Computed values

Cl2InN2V (#8) ((100) in-plane biaxial strain of -1%) was studied in PBE+rVV10L, where its calculated Eg equals 1.4 eV.

Within DFT (r2SCAN), O6Sr2TiZr (#87) (-1% strain applied along the [001] axis) is found to have a calculated Eg of 3.1 eV.

Within hybrid DFT (HSE06), InGaPAs (R3m) is found to have a calculated Eg of 0.5 eV.

Measurements on Cu (Fm-3m) find a band gap of 0 eV (a metal, no gap). Cu was studied in PBE+SOC, where its calculated Eg equals 0.0 eV.

Zr2N2O (I4/mmm) (at 1.5 GPa) was studied in DFT (PBEsol), where its calculated Eg equals 1.5 eV.

Zn2SnGeO6 (R3) (at 16 GPa) was studied in PW91, where its calculated Eg equals 2.2 eV.

jadeite (NaAlSi2O6) (C2/c) was studied in PBE+D3, where its calculated Eg equals 5.6 eV.

BaP2Pd2 (#139) (initial space group I4/mmm) was studied in DFT (r2SCAN), where its calculated Eg equals 0.0 eV.

Within PBE+D3, AlGa2InSb4 (#6) is found to have a calculated Eg of 0.0 eV.

In experiments on AsKSn (P63mc), the band gap is 0.65 eV (powder, diffuse reflectance). AsKSn (#186) was studied in HSE06@PBE, where its calculated Eg equals 0.8 eV.

In the lab, unstrained AlZr2 (phase not stated) shows a band gap of 0 eV (metallic, no gap). AlZr2 (#140) ((001) in-plane biaxial strain of +1.6%) was studied in DFT (LDA), where its calculated Eg equals 0.0 eV.

Within revTPSS, Bi2SbSe3 (P-3m1) is found to have a calculated Eg of 0.0 eV.

When unstrained NaPSn (P63mc) is measured, the optical gap is 0.95 eV (from a Tauc plot for an indirect gap, at an unstated temperature, by diffuse reflectance). NaPSn (#186) ((10-10) in-plane biaxial strain of +3%) was studied in AM05, where its calculated Eg equals 0.5 eV.

As measured, Al0.5In0.5N (alloy, wurtzite, P63mc) has an optical gap of 2.56 eV (film, sputtered on sapphire, degenerate n-type 10^20-10^21 cm-3, Burstein-Moss shifted). Within GW (G0W0@PBE), AlInN2 (#156) is found to have a calculated Eg of 1.9 eV.

Within DFT (PBEsol), a sheet of In2GaAlSe6 is found to have a calculated Eg of 1.1 eV.

When MgO4Zn3 (alloy, P63mc) is measured, the band gap is 3.83 eV (film, optical absorption). Within PBE+U, MgO4Zn3 (#25) (+0.8% strain applied along the [100] axis) is found to have a calculated Eg of 2.1 eV.

Ga8SSe7 (#156) was studied in HSE06@PBE, where its calculated Eg equals 1.5 eV.

Experimentally, CdS (P63mc) has a band gap of 2.58 eV (at 1.3 K). Within PBE0, hexagonal CdS is found to have a calculated Eg of 2.7 eV.

Within vdW-DF-cx, Ge2Sc2Te5 (#164) (P-3m1 ordering, 14% unlike pairs) is found to have a calculated Eg of 0.0 eV.

Within DFT (LDA), O4RuV (#65) (with the lattice vectors of RuNbO4) is found to have a calculated Eg of 0.0 eV.

SbSiSr (#146) was studied in hybrid DFT (HSE06), where its calculated Eg equals 0.0 eV.

In the lab, unstrained Sc6NiTe2 (P-62m) shows a band gap of 0 eV (a metal, no gap). Within DFT (PBEsol), Sc6NiTe2 (P-62m) (-0.8% uniaxial strain along [11-20]) is found to have a calculated Eg of 0.0 eV.

GeSiTaTi (#47) (biaxially strained by -3% in the (010) plane, cell otherwise fixed) was studied in DFT (PBE), where its calculated Eg equals 0.0 eV.

Within DFT (PBE), GeMoSi3Ta (#38) ((001) in-plane biaxial strain of +0.75%) is found to have a calculated Eg of 0.0 eV.